| crystal | symmetry | case | theory | remark | result | lab value |
|---|---|---|---|---|---|---|
| InAl₂BN₄ | P-42m, tetragonal | at 2.5 GPa | r2SCAN50 | - | calculated band gap 6.33 eV | - |
| CoPd3 | P4/mmm | +2% biaxial strain in the (001) plane | LDA | - | volume 13.5 Å³ per atom | - |
| YZrN₂ | C2/m, monoclinic | - | AM05 | - | density of states within about 0.4 eV of the Fermi level 0.248 states/eV per atom | - |
| copper indium diselenide | P3m1, trigonal | - | PET-OMat-S (machine-learned potential) | without LO-TO splitting | highest zone-center phonon frequency 212 cm⁻¹ | CuInSe2 (I-42d): highest zone-centre phonon = 212 cm⁻¹ (unpolarised far-infrared reflectivity) |
| Sr₂La₂Ag₂Se₃S₃ | Cm, monoclinic | - | r2SCAN | - | mean electronic relative permittivity 6.253; long-wavelength refractive index (mean over directions) 2.501 | - |
| Nb₅Cu | Cmmm, orthorhombic | - | LDA | - | volume 16.2 Å³ per atom | - |
| H₅NI₂ | Imm2, orthorhombic | - | LDA | - | lowest optical phonon at the zone centre (negative if imaginary) 53.92 cm⁻¹ | - |
| TiAl3-type Pd₃In | - | +0.75% uniaxial strain along [110] | PET-OMat-S (machine-learned potential) | - | volume 16.5 Å³ per atom | - |
| NbMoPt₆Zn₄ | I4/mmm, tetragonal | - | PET-MAD-S 1.6 (machine-learned potential) | - | volume 14.7 Å³ per atom | - |
| Ga6As5Sb | P-4m2 | on the lattice of Al6As5Sb | r2SCAN+D3(BJ)-ATM | - | calculated band gap 0.64 eV | - |
| Cd2Sn3O8 | C2/m | - | r2SCAN+D3(BJ) | - | formation energy -1.69 eV per atom | - |
| Gd₃AlC | Pm-3m, cubic | - | HSE06 | - | density of states within about 0.2 eV of the Fermi level 0.285 states/eV per atom; spin polarisation near the Fermi level -29.52 %; largest spin moment on one atom 7.029 μB | - |
| Ga₄Se₃S | P6₃mc, hexagonal | +2.4% biaxial strain in the (0001) plane, other dimensions held | HSE06+D3(BJ) | - | calculated band gap 1.47 eV | - |
| Rh₃Pt₃Au₂Zn₄ | I4/mmm, tetragonal | -2.4% uniaxial strain along [001] | r2SCAN | doubtful: two programs disagree under PBEsol | longest distance from Rh to its first shell of neighbours 3.010 Å | - |
| Ir4BiSb3P4 | P1 | - | HSE06 | - | mean electron effective mass 0.36 electron masses | - |
| Ti₂ZnN | R-3m, rhombohedral | - | r2SCAN | - | resistivity from phonons at 300 K (in the basal plane) 31.49 μΩ cm; resistivity from phonons at 300 K (along c) 40.45 μΩ cm; electron-phonon coupling constant λ 0.511; electrons' mean free path at 300 K 4.277 nm | - |